Simulation summary

- CuAuZnPbSe4 (space group I-4): PET-MAD-S 1.6 (machine-learned potential) enthalpy of formation -0.31 eV atom⁻¹
- RbO3Br (space group R3m): HSE calculated direct band gap 5.402 eV
- B1 Cu2 Ga1 S4 (space group I4̄), +4.5% uniaxial strain along [100], other dimensions held: HSE calculated direct band gap 2.862 eV, strain energy 13.39 meV/atom, uniaxial stress (tension positive) 5.612 GPa
- alpha-PbO2-type GeO2 (space group Pbcn), -0.75% biaxial strain in the (001) plane: LAK volume 9.2 Å³/atom [expt.: unstrained GeO2 (P42/mnm): volume = 9.26 Å³/atom (diffraction)]
- fcc Ag, +2% uniaxial strain along [110], other dimensions held: r²SCAN N(E) within ~0.2 eV of EF 0.261 states/eV per atom, Fermi-surface average of vF 14.63 10⁵ m/s, directionally averaged bare plasma frequency 9.273 eV, ρ0λ averaged over transport directions 8.586 10⁻¹⁶ Ω m², strain energy 3.007 meV/atom, uniaxial stress (tension positive) 2.839 GPa [expt.: unstrained Ag (Fm-3m): plasma energy = 9.01 eV (from infrared optical properties)]
- Ag2 Cd1 Ge1 Te4 (space group I4̄): GGA-PBEsol B0 46 GPa
- IF3 (space group Cmc21): PBEsol+D3 (remark: doubtful; without LO-TO splitting) highest phonon wavenumber at q = 0 (without LO–TO splitting) 548 cm-1
- Ti2ZnAl3 (space group R-3m): PET-OMat-S (machine-learned potential) shear modulus (VRH average) 84.59 GPa, modulus of elasticity (Hill average) 202.1 GPa, c11 223.9 GPa, c12 49.92 GPa, c13 55.77 GPa, c33 221.6 GPa